Calculated properties

SnGe in P6_3mc, [11-20] axis strained uniaxially by +1.6% by LDA => strain-induced change in total energy 2.139 meV/atom, σ (uniaxial, tension positive) 1.524 GPa
Hf3Al3C5 in P6_3/mmc, +1% isotropic strain within the (0001) plane by optB88-vdW => DOS near EF (about ±0.4 eV) 0.084 states/eV per atom
Au2BiScO4 in P-3m1, +1.5% isotropic strain within the (0001) plane by SevenNet-l3i5 (machine-learned potential) => strain-induced change in total energy 2.457 meV/atom, direction-averaged in-plane stress σip (positive for tension) 1.574 GPa
GeSi11 in Cm by LDA (remark: doubtful) => CBM effective mass 0.26 m0
PbSnSeTe in P4/mmm, -3% biaxial strain in the (001) plane by GGA-PBEsol => strain-induced change in total energy 27.11 meV/atom, direction-averaged in-plane stress σip (positive for tension) -5.109 GPa
zinc-blende CdTe in F-43m by WC => volume 34 Å³ per atom; vs lab value: volume = 34.01 Å³/atom (diffraction)
Sn3PbGe4Si4 in Cm, [010] axis strained uniaxially by +0.5% by r²SCAN => d_max from Ge to its first coordination shell 2.663 Å, mean transverse strain ε_trans -0.103 %
SrMg2Bi2 in P-3m1 by SevenNet-l3i5 (machine-learned potential) => volume 33 Å³ per atom
NiAs-type PtSn, [0001] axis strained uniaxially by -0.5% by PET-MAD-S 1.6 (machine-learned potential) => volume 20 Å³ per atom; vs lab value: unstrained PtSn (P63/mmc): volume = 19.91 Å³/atom (diffraction)
TiMoCo2Si2 in Pmc21, at 8 GPa by GGA-PBEsol => a-axis length 3.557 Å, b-axis lattice constant 6.810 Å, c lattice constant 5.970 Å, theoretical density 7.301 g cm⁻³, mean distance to the closest neighbouring atom 2.326 Å, shortest bond length from Mo to its first coordination sphere 2.508 Å
Ti2SiN4 in Cc by GGA-PBEsol => theoretical density 3.901 g cm⁻³, mean distance to the closest neighbouring atom 1.795 Å, a-axis length 7.384 Å, b-axis lattice constant 9.105 Å, c lattice constant 5.739 Å, angle β between the conventional lattice vectors a and c 127.5 °
TaCoAgZn in P4mm, at a pressure of 8 GPa by revPBE => DOS near EF (about ±0.2 eV) 0.760 states/eV per atom
Pt3PdSi4 in Pm, [100] axis strained uniaxially by -2% by GGA-PBE => DOS near EF (about ±0.2 eV) 0.243 states/eV per atom, strain-induced change in total energy 3.829 meV/atom, σ (uniaxial, tension positive) -3.986 GPa
HfSiO4 in C2 by PBE+U (remark: doubtful) => mh* (harmonic average over directions) 2.074 m0
NaOsCa2O6 in Fm-3m by GGA-PBE => theoretical density 4.971 g cm⁻³, mean distance to the closest neighbouring atom 2.103 Å, a-axis length 8.043 Å, avg. NN distance at the Na site (6 neighbors) 2.136 Å
MgCd3Zn3Se7 in R3m, +4.5% isotropic strain within the (0001) plane by GGA-PBEsol => strain-induced change in total energy 27.63 meV/atom, direction-averaged in-plane stress σip (positive for tension) 3.829 GPa, mh* (harmonic average over directions) 0.655 m0
Y2O3 in P-4m2 by GGA-PBEsol => theoretical density 4.895 g cm⁻³, mean distance to the closest neighbouring atom 2.250 Å, a-axis length 3.740 Å, c lattice constant 5.477 Å, avg. NN distance at the Y site (6 neighbors) 2.283 Å; vs lab value: Y2O3 (cubic, Mn2O3 type, Ia-3): density = 5.01 g/cm³ (X-ray cell dimensions)
Ga2Te2ClI, 2D sheet, strained +3% along both in-plane axes by PW91 (remark: doubtful) => electron affinity 4.4 eV
In5Sc3N8 in P-4 by GGA-PBEsol => theoretical density 5.678 g cm⁻³, mean distance to the closest neighbouring atom 2.113 Å, a-axis length 4.929 Å, c lattice constant 9.883 Å
W3MoSe12 in P4/mmm by LAK (remark: doubtful) => DOS near EF (about ±0.4 eV) 0.638 states/eV per atom
ZrS in P4/nmm, -1% isotropic strain within the (100) plane by GGA-PBE (remark: without LO-TO splitting) => maximum zone-center phonon frequency (no LO-TO splitting) 291 1/cm
SnMgSiGeN4 in Cm, (001) biaxial strain, ε∥ = +2%, ε⊥ = 0 by HSE06@PBE => calculated E_gap 1.8 eV
LaCo3Si2 in P6/mmm by GGA-PBE => volume 15 Å³ per atom
Cr2AlTaSe6 in R3 by GGA-PBEsol => magnetic moment per atom 0.4 Bohr magnetons per atom